Calculated properties

| formula | space group | functional | result | experimental value |
|---|---|---|---|---|
| orthorhombic Cs1 H2 I1 S1 | Pmma, #51 | HSE06 | calculated least direct gap 4.72 eV; calculated band gap with spin-orbit coupling 4.50 eV; calculated least direct gap with spin-orbit coupling 4.50 eV | - |
| InI | Cmcm | HSE06 | calculated least direct gap 1.61 eV; calculated band gap with spin-orbit coupling 1.37 eV; calculated least direct gap with spin-orbit coupling 1.53 eV | - |
| Ba2CuMgSb2F14 | P-1 | HSE06 | calculated least direct gap 3.86 eV; calculated band gap with spin-orbit coupling 3.83 eV | - |
| rhombohedral Cr3 Ga1 Hf1 Se8 | R3m, #160 | HSE06 | calculated least direct gap 1.05 eV; calculated band gap with spin-orbit coupling 0.92 eV | - |
| rhombohedral B2 Se4 Sr1 | R-3, #148 | HSE06 | calculated least direct gap 3.21 eV; calculated band gap with spin-orbit coupling 3.20 eV | - |
| triclinic C30H20Cl2 | P-1, #2 | HSE06 | calculated least direct gap 2.30 eV; calculated band gap with spin-orbit coupling 2.21 eV | - |
| monoclinic GaAlO3 | C2/m | HSE06 | calculated least direct gap 5.21 eV; calculated band gap with spin-orbit coupling 5.14 eV | GaAlO3 (alloy, R-3c): band gap 6.45 eV (film, XPS energy-loss onset) |
| monoclinic Br5 Na1 Np1 | C2/c, #15 | r2SCAN+rVV10 | calculated least direct gap 1.44 eV; calculated band gap with spin-orbit coupling 1.30 eV | - |